Simulation summary

Compound	Functional	Atomic volume [Å^3/atom]	experiment
NiAs-type magnesium telluride	HISS	26.1	MgTe (P63mc): volume = 33.00 Å³/atom (diffraction)